α-lithium aluminium oxide, -1.5% [0001] uniaxial strain by PBE → atomic volume 8 A^3/atom; vs lab value: unstrained LiAlO2 (P41212): volume 10.43 Å³/atom (345 K, diffraction)
ScAsSe₂Te in R3m by PBE+D3(BJ) → bulk elastic modulus 50 GPa
gold (Au) in Im-3m by PBE → atomic volume 18 A^3/atom; vs lab value: Au (Fm-3m): volume 16.96 Å³/atom (diffraction)
BiSbSeTe₂, atomically thin sheet, uniaxially strained by +1.5% along a shortest lattice vector by PBE → theoretical Eg^dir 0.999 eV
B₁₂GeC₂ in Cm, -1.2% [001] uniaxial strain by PBEsol → elastic strain energy 1.810 meV atom⁻¹, uniaxial stress σ (positive in tension) -5.695 GPa
ordered Sc₀.₅In₀.₅N in P4/mmm, shear strain of +2.25% between the [100] and [001] directions by WC → elastic strain energy 2.443 meV atom⁻¹, shearing stress (τ) 2.904 GPa
Y3GaO6 in R3 by MACE-MPA-0+D3(BJ) (machine-learned potential) → formation energy per atom -3.3 eV atom⁻¹
c-boron nitride, -1.5% [111] uniaxial strain by GFN1-xTB (tight binding) → elastic strain energy 4.033 meV atom⁻¹, uniaxial stress σ (positive in tension) -14.76 GPa
palladium (Pd) in Fm-3m by WC → DOS within ~0.2 eV of EF 2.117 states/eV per atom, ⟨vF⟩ 2.952 10⁵ m/s
cubic calcium titanium trioxide by GW (G₀W₀@PBE) → theoretical Eg^dir 3.876 eV; vs lab value: CaTiO3 (orthorhombic perovskite, Pnma): smallest direct gap 3.5 eV (Gamma-Gamma, approximate)
tetragonal BiOBr in P4/nmm, -0.75% uniaxial strain along [100] by r2SCAN+D4 → atomic volume 21 A^3/atom; vs lab value: unstrained BiOBr (P4/nmm): volume 20.64 Å³/atom (diffraction)
MgCd3Se2Te2 in P3m1 by PBE → stiffness matrix element C33 63.73 GPa, stiffness matrix element C44 11.83 GPa, ν (Hill average) 0.343, longitudinal wave velocity of the polycrystalline aggregate 3.394 km/s, transverse acoustic velocity vT in polycrystalline form 1.659 km/s, ΘD (elastic) 174.2 K
MoReS4 in P-6m2, on the lattice of MoReSe4 by rev-vdW-DF2 → theoretical bandgap energy 0.0 eV
Ti₄ZnSnC₂ in P-6m2 by vdW-DF2 → formation energy per atom -0.6 eV atom⁻¹
CaIn₂ in P6₃/mmc by LDA → DOS within ~0.4 eV of EF 0.167 states/eV per atom
Co₃Cu₂ in P-3m1, +2.4% [0001] uniaxial strain by MACE-MPA-0 (machine-learned potential) → atomic volume 11 A^3/atom
wolfram (W) in Fm-3m by PBEsol → atomic volume 16 A^3/atom; vs lab value: W (Im-3m): volume 15.85 Å³/atom (diffraction)
Ga4AlIn3As8 in R3m by LDA (remark: doubtful: the gap is so narrow that the bands may be crossed or inverted) → theoretical Eg^dir 0.032 eV
defect chalcopyrite mercury gallium sulfide, +2% [001] uniaxial strain by PBEsol → mh* (harmonic average over directions) 0.376 m₀, elastic strain energy 0.903 meV atom⁻¹, uniaxial stress σ (positive in tension) 0.717 GPa
In2GaAlN4 in Pm by r2SCAN → atomic volume 13 A^3/atom
PdAs₂S₆ in C2/m by LDA → atomic volume 19 A^3/atom
cubic perovskite caesium cadmium fluoride in Pm-3m, +2% strain along [110], no Poisson relaxation by PBEsol → elastic strain energy 1.527 meV atom⁻¹, uniaxial stress σ (positive in tension) 1.818 GPa
CdCoCl₄ in C2/m, ε_biax = -1.2% in the (100) plane by rev-vdW-DF2 → longest Co bond length in the first coordination shell 2.447 angstrom, perpendicular strain ε⊥ along the (100) normal 1.008 %
TaMoTe₄, atomically thin sheet, biaxial in-plane strain ε = +3% by PBE → DOS within ~0.2 eV of EF 0.735 states/eV per atom, elastic strain energy 13.37 meV atom⁻¹, mean in-plane 2D stress (positive = tensile) 2.029 N/m
W₃GeSi₅ in Cm by optB88-vdW → theoretical bandgap energy 0.0 eV
ordered In₀.₄Al₀.₆N in R3m by PET-OMat-S (machine-learned potential) → atomic volume 13 A^3/atom
cesium hexachlororhenate(IV) (Cs₂ReCl₆) in Fm-3m by r2SCAN → bulk elastic modulus 13 GPa
Y4Sc3InN8 in P2/m, -2% uniaxial strain along [001] by PBEsol → atomic volume 13 A^3/atom
NaAsNBr in R3m by r2SCAN → atomic volume 17 A^3/atom
LiAuPbN₂ in P-4m2 by PET-OMat-S (machine-learned potential) (remark: without LO-TO splitting) → highest-frequency Γ mode without LO–TO splitting 412 cm^-1
CaPb₃ in Pm-3m by PBEsol (remark: doubtful) → DOS within ~0.2 eV of EF 0.492 states/eV per atom, ⟨vF⟩ 4.936 10⁵ m/s
CoPdSi₂ in P2₁, +3% [010] uniaxial strain by PBEsol → longest Si bond length in the first coordination shell 2.960 angstrom, average lateral strain -1.083 %